DFT results

We ran DFT (r2SCAN) on V$_4$CrIrSi$_2$ in Pm and found that its V/N is 12.6 Å3/atom.

We ran DFT (r2SCAN) on BaYCu$_2$O$_5$ in Cmcm and found that its V/N is 13.4 Å3/atom.

We ran DFT-PBE on CuCrP$_2$S$_6$ in Cc and found that its V/N is 22.9 Å3/atom. In the lab, CuCrP2S6 (Pc) shows a volume of 19.53 Å³/atom (diffraction).

We ran DFT (r2SCAN) on SrMg$_2$Pd in Cmcm and found that its V/N is 25.4 Å3/atom.

When Ti$_2$MoAl in Fm$\bar{3}$m is calculated with DFT (r2SCAN), the V/N is 15.9 Å3/atom.

When Na$_4$Ba$_3$S$_5$ in R$\bar{3}$m is calculated with r²SCAN+rVV10, the V/N is 27.6 Å3/atom.

We ran r²SCAN+U on CaFeSiO$_4$ in Imma and found that its V/N is 11.0 Å3/atom.

When BeMoO$_4$ in P6$_3$ is calculated with DFT (r2SCAN), the V/N is 19.6 Å3/atom.

When Li$_2$MoNF$_5$ in P$\bar{1}$ is calculated with DFT (r2SCAN), the V/N is 13.0 Å3/atom.

When thortveitite-type Mn$_2$V$_2$O$_7$ is calculated with r²SCAN+U, the V/N is 12.7 Å3/atom. In the lab, Mn2V2O7 (C2/m) shows a volume of 12.85 Å³/atom (diffraction).

We ran r²SCAN+U on K$_2$MoF$_5$ in P4/mmm and found that its V/N is 18.9 Å3/atom.

When CsWF$_6$ in R$\bar{3}$ is calculated with HSE06+D3, the V/N is 18.0 Å3/atom.